[DFT-HSE06] AlVTe2O8 [P21/c, No. 14]: computed energy gap = 3.9 eV; vs observed: band gap 2.9 eV (UV-vis diffuse reflectance)
[DFT-HSE06] NaTlPb2Se4 [P2/m, No. 10]: computed energy gap = 0.0 eV
[DFT-r2SCAN] WCrB [Pmma]: computed energy gap = 0.0 eV
[r²SCAN+rVV10] C31H34Co3O6P3 [P1, No. 1]: computed energy gap = 2.4 eV
[DFT-r2SCAN] Hf3Tc2In [P4/mmm, No. 123]: computed energy gap = 0.0 eV
[DFT-HSE06] Li3In(AsO4)2 [C2/m]: computed energy gap = 4.5 eV
[DFT-r2SCAN] Y5CS4 [I4/mmm]: computed energy gap = 0.0 eV
[DFT-r2SCAN] Sc2CoSb [P21/m, No. 11]: computed energy gap = 0.0 eV
[DFT-HSE06] PbAuF4 [P-1, No. 2]: computed energy gap = 2.5 eV
[DFT-HSE06] Ni9O10 [P-1, No. 2]: computed energy gap = 1.8 eV
[DFT-HSE06] C5H6MnN8 [Fdd2, No. 43]: computed energy gap = 2.2 eV
[r²SCAN+rVV10] K3NpBr6 [P21/c]: computed energy gap = 1.9 eV